Calculated properties

SCAN+rVV10 predicts that trimanganese silicide in P63/mmc, No. 194 (at the lattice parameters of Mn3Ge) has a magnetic moment of 1.35 μB per atom.

r2SCAN+D3(BJ) gives C7H7ClN2O in P-1 a shear modulus (Hill average) of 5.52 GPa, a Young's modulus (Hill average) of 14.74 GPa and a Poisson's ratio (Hill average) of 0.335.

GGA-PBEsol predicts that AgAu3O4 in P-1 (P-1 order with 46% unlike pairs) has a density of states within about 0.4 eV of the Fermi level of 0.268 states/eV per atom.

r²SCAN predicts that copper indium diselenide in P-4m2, No. 115 has a volume of 24.6 Å³ per atom. In experiments on CuInSe2 (I-42d), the volume is 24.30 Å³/atom (293 K, diffraction).

GGA-PBEsol predicts that CoFeBi2O8 in Cmmm, No. 65 (+1.5% (100) biaxial strain) has a magnetic moment of 0.37 μB per atom.

LDA gives Ge2Ga2Te5 in P-3m1 (+0.5% biaxial strain in the (0001) plane) a density of states within about 0.2 eV of the Fermi level of 0.351 states/eV per atom.

rigid-ion Morse (force field) predicts that CaZrTi2O7 in C2 (remark: doubtful: it relaxed to a cell whose proportions differ from the given one's by over 8%) has a volume of 14.4 Å³ per atom.

vdW-DF-C09 gives dizirconium silicide in I4/mcm, No. 140 (+1.2% strain applied along the [110] axis) a density of states within about 0.2 eV of the Fermi level of 0.525 states/eV per atom.

OFR2 predicts that MgY2Ag in I-4m2 (remark: doubtful: it includes the strain energy of another functional's geometry) has an energy relative to the P4mm order of 13.77 meV/atom.

PET-OMat-S+D3(BJ) (machine-learned potential) predicts that C6H4S4 in P-1, No. 2 (pressurized to 2 GPa) (remark: without LO-TO splitting) has a highest zone-center phonon of 3177 cm⁻¹.

GGA-PBEsol predicts that LiCo2IO6 in R3, No. 146 has a volume of 9.7 Å³ per atom.

vdW-DF-cx gives Pb5GeO8 in P-1 (-1% biaxial strain in the (001) plane) (remark: doubtful) a hole mass (harmonic mean over directions) of 1.374 m_e.

revTPSS predicts that Mo3Co4Ni5 in P4/mmm, No. 123 (-0.75% strain applied along the [110] axis) has a density of states within about 0.4 eV of the Fermi level of 1.301 states/eV per atom.

revTPSS predicts that ordered CdS0.2Se0.2Te0.6 in R3m, No. 160 (remark: doubtful: it includes the strain energy of another functional's geometry) has a formation energy of -0.41 eV per atom.

HSE predicts that CdCu2I4 in I-42m has a bulk modulus of 17 GPa.

HSE gives Al3B4N6As in R3m, No. 160 a density of states within about 0.4 eV of the Fermi level of 0.039 states/eV per atom.